Calculated properties

1. YVO3 [Pm-3m]: PBE+U (remark: not the ground state; doubtful) average volume per atom 12 A^3/atom [lab value: YVO3 (Pnma): volume = 11.14 Å³/atom (diffraction)]
2. copper gallium oxide (CuGaO2) [P4mm]: r2SCAN+D4 near-Fermi-level density of states (DOS, window half-width ≈ 0.2 eV) 0.355 states/eV per atom, average Fermi velocity 5.135 10⁵ m/s
3. CaF2-type NiSi2, +3% (001) biaxial strain: LDA near-Fermi-level density of states (DOS, window half-width ≈ 0.2 eV) 0.287 states/eV per atom, average Fermi velocity 6.616 10⁵ m/s, E_strain 10.47 meV per atom, mean in-plane normal stress in the tension-positive convention 4.263 GPa
4. Ge2SnTiO6 [R3m]: MACE-MPA-0 (machine-learned potential) min. optical phonon freq. at Γ (imag. as negative) -25.51 1/cm
5. linnaeite (Co3S4), -1.5% uniaxial deformation along [001]: PBEsol ρ_calc 5.317 g/cm³, mean NN distance 2.125 Å, shortest Co–neighbor distance in the first coordination shell 2.088 Å, distance from cobalt to the furthest atom in its first coordination sphere 2.225 Å, strain averaged over the two transverse directions 0.520 % [lab value: unstrained Co3S4 (linnaeite, Fd-3m): density = 4.83 g/cm³]
6. CuAu-ordered Ga2SbAs [P-4m2]: r2SCAN VRH shear modulus G 41.12 GPa, VRH Young's modulus 101.5 GPa, C11 120.4 GPa, C12 21.96 GPa, C13 43.65 GPa
7. RuPt2Ni [P4/mmm], -2.4% uniaxial strain along [110]: PBE average volume per atom 14 A^3/atom
8. cubic MnKF3, AFM, alternating (110) planes: rev-vdW-DF2+U maximum spin magnetic moment on a single atom 4.660 Bohr magnetons [lab value: MnKF3 (perovskite, Pm-3m): ordered moment = 5 μB (for Mn)]
9. cubic diamond (C), +2% (001) biaxial strain: PBE+D3(BJ) average volume per atom 6 A^3/atom [lab value: unstrained C (Fd-3m): volume = 5.67 Å³/atom (diffraction)]
10. GaAlPAs [P3m1], +0.5% biaxial strain in the (0001) plane: GLLB-SC hole effective mass (harmonic mean over directions) 0.248 m0
11. Fe4AsP [P21/m], no spin: PBE near-Fermi-level density of states (DOS, window half-width ≈ 0.4 eV) 1.543 states/eV per atom, E − EFM (reference started ferromagnetic) 126.9 meV per Fe atom
12. Zr3Ge3N8 [R3]: BLYP electron effective mass m* 0.36 m0